DFT results

Within r2SCAN meta-GGA, NiRh2 in #129 is found to have an absorption of a small sphere in water (400 to 700 nm) of 7.7 μm²/μm³ and an absorption of a small sphere in water (700 to 1350 nm) of 1.7 μm²/μm³.

Cs6PtCl2 in #58 was studied in r2SCAN+rVV10, where its electrons per atom (filled shells, Cs 5p) equals 6.0, its band centre from the Fermi level (filled shells, Cs 5p) equals -10.76 eV, its electrons per atom (filled shells, Pt 5d) equals 9.7, its band centre from the Fermi level (filled shells, Pt 5d) equals -1.95 eV, its electrons per atom (filled shells, Cl 3p) equals 5.8 and its band centre from the Fermi level (filled shells, Cl 3p) equals -5.15 eV.

Within r2SCAN+rVV10, Rb3TbY2S6 in C2/m is found to have an electron mass (along a) of 0.50 m_e, an electron mass (along b) of 0.50 m_e and an electron mass (normal to the ab plane) of 0.68 m_e.

Within r2SCAN+U, PrCu3Fe4O12 in #204 is found to have a mean electron mass of 15.00 electron masses.

Within r2SCAN meta-GGA, Rb2BaAs2O6 in C2/m is found to have a hole mass (along c) of 0.94 m_e, a hole mass (along b) of 1.6 m_e and a hole mass (normal to the bc plane) of 20 m_e.

Within r2SCAN meta-GGA, MnNi6Rh in P4/mmm is found to have an interband ε2 (3 eV) of 15 and an interband ε2 (5 eV) of 5.6.

Within r2SCAN meta-GGA, Ti4W2In3C3 in #15 is found to have a mean Bader charge (Ti) of 1.47 e, a mean Bader charge (W) of 0.76 e, a mean Bader charge (In) of -0.56 e and a mean Bader charge (C) of -1.90 e.

Zr3Co2Au in P4/mmm was studied in r2SCAN meta-GGA, where its states at Fermi level with spin-orbit coupling equals 0.63 per eV per atom.

Cs3Mg2HgF9 in P-3m1 was studied in r2SCAN meta-GGA, where its energy above hull equals 16 meV/atom, its cohesive energy equals 3.98 eV/atom, its density equals 5.69 g/cm³ and its formation energy with spin-orbit coupling equals -3.052 eV/atom.

Within r2SCAN meta-GGA, HfAu2Zn3 in #191 is found to have a unscreened plasma energy of free electrons of 4.72 eV, a least unscreened plasma energy over polarisations of 3.85 eV, a lowest plasmon of 9.68 eV, a plasmonic quality −ε1/ε2 at 633 nm of 0.19, a sunlight absorbed by an opaque piece of 40 % and a daylight through a 10 nm film of 28 %.

CdSnSbP in #24 was studied in HSE06 + spin-orbit coupling, where its mean electron mass equals 0.05 electron masses.

Within r2SCAN meta-GGA, V2Fe3Rh3 in #47 is found to have an electrons per atom (filled shells, V 3d) of 3.8, a band centre from the Fermi level (filled shells, V 3d) of -2.22 eV, an electrons per atom (filled shells, Fe 3d) of 6.6, a band centre from the Fermi level (filled shells, Fe 3d) of -2.96 eV, an electrons per atom (filled shells, Rh 4d) of 8.4 and a band centre from the Fermi level (filled shells, Rh 4d) of -3.04 eV.

Y3NS3 in P21/c was studied in r2SCAN shifted to the HSE06 gap, where its refractive index at long wavelengths equals 2.38, its electronic permittivity equals 5.67, its refractive index at 589 nm equals 2.51, its birefringence at long wavelengths equals 0.034, its birefringence at 589 nm equals 0.043 and its Abbe number equals 14.

C16H14CoN4O2S2 in #2 was studied in r2SCAN+rVV10, where its volume equals 10.7 Å³ per atom. Experimentally, C16H14CoN4O2S2 (P-1) has a volume of 11.77 Å³/atom (293 K, diffraction).

Within r2SCAN+U+rVV10, CoCl2·6H2O in #12 is found to have a mean Bader basin volume (Co) of 9.6 Å³, a mean Bader basin volume (O) of 16.9 Å³, a mean Bader basin volume (H) of 1.9 Å³ and a mean Bader basin volume (Cl) of 29.7 Å³.

Within r2SCAN+rVV10, Ag3In2GaSe6 in #5 is found to have a bulk modulus of 55 GPa.